Computed values

With DFT-PBE, we obtain for AgCuAs2S2 in Pmn21 a volume of 21.9 Å³ per atom. Calculations on Na₃BS₃ in C2/c with DFT-PBEsol yield a volume of 20.3 Å³ per atom. Experimentally, it has a volume of 20.90 Å³/atom (diffraction). With DFT-PBEsol, we obtain for AuAgIn in R3m a volume of 18.7 Å³ per atom. With DFT-PBE, we obtain for 2-MnP4 in P-1 a volume of 14.6 Å³ per atom. In the lab, it shows a volume of 14.61 Å³/atom (diffraction). Calculations on Zn₄TeO₃ in P-43m with MACE-MPA-0 (machine-learned potential) yield a volume of 15.4 Å³ per atom. Calculations on GeBi₂Se₂Te₂ in R3m with DFT (LDA) yield a volume of 28.3 Å³ per atom. With PET-OMat-S (machine-learned potential), we obtain for RuNiSnSi in Pmn21 a volume of 15.9 Å³ per atom. With DFT-PBEsol, we obtain for Hf2ZrWC4 in C2/m a volume of 11.7 Å³ per atom. Calculations on SnSiO4 in P21 with MACE-MPA-0 (machine-learned potential) yield a volume of 18.8 Å³ per atom. With GFN1-xTB (tight binding), we obtain for In6PAs5 in Pm a volume of 27.8 Å³ per atom. With DFT (r2SCAN), we obtain for MgCd₂C₃N₆ in C2/m a volume of 12.4 Å³ per atom. Calculations on NaSn₃ in Pm-3m with MACE-MPA-0 (machine-learned potential) yield a volume of 26.6 Å³ per atom. Calculations on cubic BaTiO₃ in Pm-3m with PET-OMat-S (machine-learned potential) yield a volume of 13.1 Å³ per atom. Experiment gives BaTiO3 (Pm-3m) a volume of 12.86 Å³/atom (diffraction). Calculations on La₂PtAu in Amm2 with PET-OMat-S (machine-learned potential) yield a volume of 26.8 Å³ per atom. Calculations on WGeSi in I4mm with PET-OMat-S (machine-learned potential) yield a volume of 14.5 Å³ per atom. With DFT-PBEsol, we obtain for SrAlSi in P-6m2 a volume of 24.2 Å³ per atom. Calculations on Al₃InPAs₃ in Amm2 with DFT-PBEsol yield a volume of 23.5 Å³ per atom. With DFT-PBEsol, we obtain for GaAl₄As₅ in Imm2 a volume of 23.0 Å³ per atom. Calculations on GaSc₂AlB₂N₆ in Cm with DFT-PBE yield a volume of 10.5 Å³ per atom. With DFT (r2SCAN), we obtain for Pb₂HfZrO₆ in Imm2 a volume of 14.4 Å³ per atom. With DFT-PBEsol, we obtain for TiRh₃ in Pm-3m a volume of 13.7 Å³ per atom. As measured, it has a volume of 13.96 Å³/atom (diffraction). With PBE+D3(BJ), we obtain for PdTa₂S₃Se₃ in Cm a volume of 20.0 Å³ per atom. With MACE-MPA-0 (machine-learned potential), we obtain for MgCdZn₂O₄ in P3m1 a volume of 13.4 Å³ per atom. With PET-OMat-S (machine-learned potential), we obtain for TiVO4 in Cmmm a volume of 10.5 Å³ per atom. With MACE-MPA-0 (machine-learned potential), we obtain for TaNb₃Cr₈ in P3m1 a volume of 14.1 Å³ per atom. Calculations on CuGaI₄ in C2/m with PBE+D3(BJ) yield a volume of 30.5 Å³ per atom. Experimentally, CuGaI4 (I-4) has a volume of 35.91 Å³/atom (diffraction). Calculations on NaSnN in P63mc with MACE-MPA-0+D3(BJ) (machine-learned potential) yield a volume of 17.2 Å³ per atom. When it is measured, the volume is 17.44 Å³/atom (220 K, diffraction). With MACE-MPA-0 (machine-learned potential), we obtain for Ni3Ti-type HfPd₃ a volume of 16.2 Å³ per atom. When it is measured, the volume is 15.57 Å³/atom (diffraction). Calculations on MgCd₂Zn₃O₆ in P31m with DFT-PBE yield a volume of 13.7 Å³ per atom. With PBE+D3(BJ), we obtain for Ag₃TeS₃Cl in R3m a volume of 24.3 Å³ per atom. Calculations on Li3Sc in Pm-3m with DFT-PBE yield a volume of 21.7 Å³ per atom. Calculations on clausthalite (PbSe) with AM05 yield a volume of 28.7 Å³ per atom. Experiment gives it a volume of 28.67 Å³/atom (298 K, diffraction).